Calculated properties

We ran r²SCAN+rVV10 on HgCd<sub>2</sub>Te<sub>2</sub>Se [I-4m2, no. 119] and found that its modulus of rigidity is 14 GPa and its Young's modulus of elasticity is 37 GPa.

We ran r2SCAN meta-GGA on the (01-12) surface plane of Sn<sub>15</sub>GeS<sub>32</sub> [R-3m, no. 166] and found that its surface formation energy is 0.4 J/m^2.

We ran HSE06 hybrid DFT on Sr<sub>3</sub>CaHf<sub>4</sub>O<sub>12</sub> [P4/mmm, no. 123] and found that its volume per atom is 14 A^3/atom.

We ran HSE06+D3 on Mg<sub>2</sub>NbN<sub>3</sub> [Cmcm, no. 63] and found that its calculated band gap E<sub>g</sub> is 2.7 eV.

When the (111) surface plane of L12 ScPt<sub>3</sub> [Pm-3m, no. 221] is calculated with r2SCAN meta-GGA, the adsorption energy E<sub>ads</sub> of C at the r2SCAN level is 1.478 eV, the CH<sub>3</sub> adsorption energy using the regularized-restored SCAN (r²SCAN) functional is 0.33 eV and the r2SCAN adsorption energy of C relative to that of CH<sub>3</sub> is 1.15 eV.

We ran r2SCAN meta-GGA on Mn<sub>7</sub>ZnN<sub>2</sub> [P4/mmm, no. 123] and found that its enthalpy of formation is -0.4 eV/atom.

When the (11-3) surface plane of ZrNi<sub>3</sub>Si<sub>2</sub> [C2/m, no. 12] is calculated with RPBE, the E<sub>ads</sub>(H) from RPBE is -0.62 eV, the ΔE<sub>ads</sub>(OH) at the RPBE level is -0.88 eV and the H adsorption energy minus OH adsorption energy (RPBE) is 0.26 eV.

We ran r2SCAN meta-GGA on La<sub>3</sub>O<sub>3</sub>(PO<sub>4</sub>) [C2/m, no. 12] and found that its theoretical density is 5.26 g/cm³, its decomposition energy ΔE<sub>d</sub> (compound minus competing phases) is -27 meV/atom and its cohesive energy (E<sub>coh</sub>) is 6.69 eV/atom.

When the (001) surface of GeIr2O6 [C2/m] is calculated with r²SCAN+rVV10 (remark: may be polar), the surface formation energy is 1.4 J/m^2.

When Al<sub>31</sub>Ge<sub>16</sub>BiS<sub>16</sub> [P2, no. 3] is calculated with r²SCANh, the calculated band gap E<sub>g</sub> is 1.5 eV.

We ran r2SCAN meta-GGA on the (10-10) surface plane of Hf<sub>3</sub>Ta<sub>2</sub>Ge<sub>3</sub> [P6<sub>3</sub>/mcm, no. 193] and found that its surface formation energy is 2.0 J/m^2.

We ran r2SCAN meta-GGA on MgZrGa2 [P4/mmm] and found that its modulus of rigidity is 66 GPa and its Young's modulus of elasticity is 160 GPa.

We ran r2SCAN meta-GGA on the (221) surface plane of HoGa [Pm-3m, no. 221] and found that its surface formation energy is 1.2 J/m^2.

When the (201) surface plane of BaIrAs [P2<sub>1</sub>3, no. 198] is calculated with r²SCAN+rVV10, the surface formation energy is 1.1 J/m^2.

We ran r2SCAN meta-GGA on KV3O8 [P21/m] and found that its enthalpy of formation is -2.5 eV/atom.

When monoclinic hafnium molybdate [C2/c, no. 15] is calculated with HSE06 hybrid DFT, the calculated band gap E<sub>g</sub> is 4.4 eV.

When a F<sub>i</sub> center in Zn<sub>2</sub>Sn<sub>2</sub>Sb<sub>3</sub>P [C2, no. 5] is calculated with r²SCAN+rVV10 (remark: may include the filling of a band), the E<sub>bind</sub> (single F interstitial) is 2.63 eV.

When TlSc3N2 [P63/mmc] is calculated with r2SCAN meta-GGA, the enthalpy of formation is -1.6 eV/atom.

When a Ti<sub>Zn</sub> center in Zn<sub>4</sub>Ta<sub>2</sub>O<sub>9</sub> [P-3c1, no. 165] is calculated with the study of a defect (r²SCAN, against HSE06's band edges), the formation energy of the defect with the Fermi level at mid-gap, under growth conditions that favour it is -1.07 eV.

We ran r2SCAN meta-GGA on an isolated P solute atom in Hf<sub>4</sub>N<sub>5</sub> [I4/m, no. 87] and found that its phosphorus heat of solution is 1.09 eV, its solution enthalpy ΔH<sub>sol</sub> of P at the solid solubility limit is 1.59 eV and its P-induced volume change per dopant atom is 11.0 Å^3.

When CaY<sub>2</sub>Ge<sub>4</sub>O<sub>12</sub> [Cmme, no. 67] is calculated with HSE06 hybrid DFT, the calculated band gap E<sub>g</sub> is 5.2 eV.

We ran r²SCAN+rVV10 on the (001) surface plane of Sc<sub>2</sub>S [P4/nmm, no. 129] and found that its surface formation energy is 0.8 J/m^2.

We ran r2SCAN meta-GGA on Li<sub>3</sub>Ag<sub>2</sub> [P4/mmm, no. 123] and found that its volume per atom is 16 A^3/atom.

As measured, Bi2GeTe4 (R-3m) has a volume of 29.61 Å³/atom (diffraction). When Bi<sub>2</sub>GeTe<sub>4</sub> [R-3m, no. 166] is calculated with r²SCANh, the volume per atom is 33 A^3/atom.

We ran r2SCAN meta-GGA on Zr<sub>3</sub>NbC<sub>4</sub> [C2/m, no. 12] and found that its enthalpy of formation is -0.9 eV/atom.

When L10 VIr is calculated with r2SCAN meta-GGA, the magnetization M is 0.0 μB/atom.

We ran r²SCAN+U+rVV10 on the (113) surface plane of CuMg<sub>9</sub>O<sub>10</sub> [C2/m, no. 12] and found that its surface formation energy is 1.2 J/m^2.

When the (100) surface plane of Fe<sub>2</sub>Ge<sub>3</sub>O<sub>8</sub> [C2/m, no. 12] is calculated with r²SCAN+U, the energy of adsorption of H<sub>2</sub>O at a metal or metalloid ion site is -0.86 eV, the energy of adsorption of NH<sub>3</sub> at a metal or metalloid ion site is -1.11 eV and the relative energy of adsorption ΔE<sub>ad</sub>(H<sub>2</sub>O) − ΔE<sub>ad</sub>(NH<sub>3</sub>) at a surface metal or metalloid ion is 0.25 eV.

We ran r2SCAN meta-GGA on a B<sub>i</sub> center in iron trigallide [P4<sub>2</sub>/mnm, no. 136] and found that its E<sub>bind</sub> (single B interstitial) is -2.08 eV, its change in cell volume induced by one extra boron atom is 8.9 Å^3 and its net cell magnetic moment change ΔM for one added B atom is 1 μB.

We ran a fit to the RPA's screening (on r²SCAN's bands) on Sr<sub>2</sub>CaP<sub>2</sub> [Pnma, no. 62] and found that its screening parameter μ is 1.17 Å⁻¹.

In the lab, CuInCr4S8 (F-43m) shows an ordered moment of 2.54 μB (A-site ordered spinel (breathing pyrochlore), for Cr, 2 K, powder neutron diffraction). We ran r2SCAN meta-GGA on CuInCr<sub>4</sub>S<sub>8</sub> [F-43m, no. 216] and found that its maximum local magnetic moment is 2.70 μB, its saturation magnetic polarisation J<sub>s</sub> is 0.00 T and its energy of the lowest non-ferromagnetic order relative to the ferromagnetic state is -3 meV per magnetic atom.

We ran r2SCAN meta-GGA on the (113) surface plane of Cu<sub>9</sub>Au<sub>2</sub>Ge [P4/mmm, no. 123] and found that its work function Φ is 4.9 eV.